DFT results

Crystal & Space group & System & Theory & Remark & Result & lab value \\
\hline
SnHf2SiO8 & Cmm2 & on the lattice of SnGe2SiO8 & PBEsol & - & ⟨d$_{NN}$⟩ 1.817 Å; average Hf-site bond length (6 nearest neighbors) 1.987 Å & - \\
AgAuCuSn & #156 & -3% biaxial strain in the (0001) plane & LDA & - & density of states within about 0.2 eV of the Fermi energy 0.406 states/eV per atom; average v$_{F}$ 9.089 10⁵ m/s & - \\
fluoroperovskite CsCaF$_{3}$ & - & - & MACE-MPA-0+D3(BJ) (machine-learned potential) & - & cell volume per atom 19.0 Å^3/atom & - \\
Ni$_{3}$GeSi$_{2}$ & #11 & +2% biaxial strain in the (001) plane & PBEsol & - & lattice parameter a 5.819 Å; unit-cell parameter b 3.210 Å; lattice constant c 7.746 Å; theoretical density 7.009 g/cm3; ⟨d$_{NN}$⟩ 2.352 Å; distance from germanium to the closest atom in its first coordination shell 2.371 Å & - \\
Li$_{2}$Sb & #129 & - & PBEsol & - & cell volume per atom 19.4 Å^3/atom & Li2Sb (P-62c): volume = 19.83 Å³/atom (diffraction) \\
Cs$_{2}$LiLaI$_{6}$ & #225 & - & PBE & without LO-TO splitting & highest optical phonon frequency at Γ 165 cm-1 & - \\
TiHfCN & #123 & +2% biaxial strain in the (001) plane, other dimensions held & PET-MAD-S 1.6 (machine-learned potential) & - & wavenumber of the lowest-lying optical phonon at the Brillouin zone centre (negative if imaginary) 190.6 cm-1 & - \\
NbW$_{3}$S$_{2}$Se$_{6}$ & #156 & +3.6% biaxial strain in the (0001) plane & r2SCAN+D3(BJ) & - & lattice parameter a 3.423 Å; lattice constant c 25.29 Å; theoretical density 7.654 g/cm3; ⟨d$_{NN}$⟩ 2.534 Å; distance from selenium to the closest atom in its first coordination shell 2.556 Å; maximum first-shell bond length around selenium 2.590 Å & - \\